Computed values

In experiments on CsH (Fm-3m), the band gap is 4.4 eV (at zero pressure). At the r²SCAN level, the (10-10) surface of CsH (cesium hydride) in P6<sub>3</sub>/mmc (11.2 Å thick film) (remark: doubtful) shows a calculated smallest direct gap of 2.122 eV.
According to HISS, ordered Cs<sub>0.5</sub>Rb<sub>0.5</sub>CdP in P-3m1 has a calculated smallest direct gap of 1.242 eV.
At the PBEsol+D3(BJ) level, the (010) surface of In<sub>2</sub>AlP<sub>3</sub> (indium aluminum phosphide) in Cm (12.2 Å thick film) shows a calculated smallest direct gap of 1.405 eV.
At the HSE12 level, the (10-11) surface of Li<sub>2</sub>CaAg<sub>2</sub>P<sub>2</sub> (lithium calcium silver phosphide) in R-3m (10.9 Å thick film) shows a calculated smallest direct gap of 1.126 eV.
According to HSE12s, the (100) surface of CaCu2GeSe4 in I-42m (15.2 Å film) has a calculated smallest direct gap of 2.016 eV.
At the SCAN+rVV10 level, the (11-20) surface of KN<sub>3</sub> (potassium nitride) in R-3m (4.1 Å thick film) shows a calculated smallest direct gap of 4.672 eV.
According to mBEEF, the ordered Mg<sub>0.5</sub>Cd<sub>0.5</sub>S<sub>0.5</sub>Se<sub>0.5</sub> (010) surface in Pm (18.7 Å thick film) has a calculated smallest direct gap of 2.674 eV.
According to HISS+SOC, the (100) surface of YAgSnTe3 in P21/m (8.5 Å film) has a calculated smallest direct gap of 1.154 eV.
In experiments on bulk Ga2O3 (β, C2/m), the smallest direct gap is 4.9 eV (ARPES). At the GW (G0W0@r²SCAN) level, the (100) surface of Ga2O3 in Pbcn (7.4 Å film) shows a calculated smallest direct gap of 5.150 eV.
As measured, VYO4 (I41/amd) has a band gap of 3.78 eV (optical absorption). According to HSE, scheelite-type VYO<sub>4</sub> in I4<sub>1</sub>/a has a calculated smallest direct gap of 4.534 eV.
According to HSE, the (11-20) surface of SrPb<sub>2</sub>Te<sub>3</sub> (strontium lead telluride) in P-3m1 (9.2 Å thick film) has a calculated smallest direct gap of 2.221 eV.
According to HSE, the ordered Sn<sub>0.75</sub>Ge<sub>0.25</sub>O<sub>2</sub> (010) surface in Immm (9.9 Å thick film) has a calculated smallest direct gap of 2.068 eV.
At the MVS level, the (100) surface of CsKS (cesium potassium sulfide) in P4/nmm (7.6 Å thick film) shows a calculated smallest direct gap of 2.444 eV.
At the vdW-DF3-opt1 level, the (100) surface of MgSbSe2I in C2/m (19.8 Å film) shows a calculated smallest direct gap of 0.960 eV.
According to rVV10, a freestanding sheet of ScSb<sub>5</sub>Se<sub>3</sub>Te<sub>6</sub> in Cm (number of layers: 1) has a calculated smallest direct gap of 1.046 eV.
At the HSE level, CaNbO<sub>4</sub> (calcium niobium oxide) in P-1 shows a calculated smallest direct gap of 4.789 eV.
According to HISS, CaTiF<sub>6</sub> (calcium titanium fluoride) in Fm-3m has a calculated smallest direct gap of 8.177 eV.
When bulk SnS2 (CdI2 type, P-3m1) is measured, the smallest direct gap is 2.88 eV (single crystal, forbidden direct transitions, optical absorption). At the TASK level, a sheet of SnS2 in R-3m (3 layers) shows a calculated smallest direct gap of 2.623 eV.
According to TASK, MgBi<sub>2</sub>O<sub>4</sub> (magnesium bismuth oxide) in C2/m has a calculated smallest direct gap of 4.067 eV.
In the lab, bulk LiInSe2 (Pna21) shows a band gap of 2.83 eV (300 K, UV-vis-NIR transmission). At the rev-vdW-DF2 level, the (11-20) surface of LiInSe<sub>2</sub> (lithium indium selenide) in R-3m (11.7 Å thick film) shows a calculated smallest direct gap of 1.266 eV.
According to HSE12, MgTiIrAl intermetallic in F-43m has a calculated smallest direct gap of 2.054 eV.
At the optB86b-vdW level, Bi<sub>2</sub>SSe<sub>2</sub> in R3m shows a calculated smallest direct gap of 0.711 eV.
According to HSE06+D3, a freestanding sheet of Sb<sub>2</sub>STe<sub>2</sub> in P2/m (number of layers: 1) has a calculated smallest direct gap of 1.087 eV.
According to r²SCAN+rVV10, the (010) surface of CaZnAs in C2/m (4.2 Å film) has a calculated smallest direct gap of 0.772 eV.
According to HSE, the (11-20) surface of K<sub>4</sub>BeP<sub>2</sub> (potassium beryllium phosphide) in R-3m (11.0 Å thick film) has a calculated smallest direct gap of 1.172 eV.
At the GGA-PBEsol level, the (010) surface of InGaBP3 in Cm (9.1 Å film) shows a calculated smallest direct gap of 1.025 eV.
At the HSEsol level, the (010) surface of Cu2ZnSiSSe3 in Cm (11.5 Å film) shows a calculated smallest direct gap of 2.147 eV.
At the HSE12 level, a slab model of the (010) surface of MgTe (magnesium telluride) (thickness of about 14 Å, with substitution of the outermost Te by S) shows a calculated smallest direct gap of 2.957 eV.
According to PBEsol+D3(BJ), K<sub>2</sub>SCl<sub>4</sub>Br<sub>2</sub> in I4/m has a calculated smallest direct gap of 2.204 eV.
At the HSE level, a slab model of the (100) surface of PtSiS (thickness ≈ 9 Å) shows a calculated smallest direct gap of 0.681 eV.
According to HISS, the (110) surface of KVCl<sub>6</sub> (potassium vanadium chloride) in F-43m (17.0 Å thick film) has a calculated smallest direct gap of 2.446 eV.
Measurements on bulk PbSnO3 (Fd-3m) find a band gap of 2.8 eV (powder, UV-vis diffuse reflectance). According to GGA-PBEsol, the (100) surface of PbSnO<sub>3</sub> (lead tin oxide) in C2/m (6.3 Å thick film) has a calculated smallest direct gap of 2.736 eV.